At the PET-OMat-S (machine-learned potential) level, Zr5AgSb3 in P63/mcm (uniaxially strained by -1.6% along [11-20]) shows a cell volume per atom of 21.4 Å³ per atom. According to revPBE, CaCl2 in Fm-3m has a cell volume per atom of 26.8 Å³ per atom. When CaCl2 (Pnnm) is measured, the volume is 28.09 Å³/atom (diffraction). According to PBEsol, MnCoPd3Ni3 in P-4m2 has a cell volume per atom of 12.4 Å³ per atom. According to PET-MAD-S 1.6 (machine-learned potential), NiAu2InSn in P3m1 has a cell volume per atom of 19.8 Å³ per atom.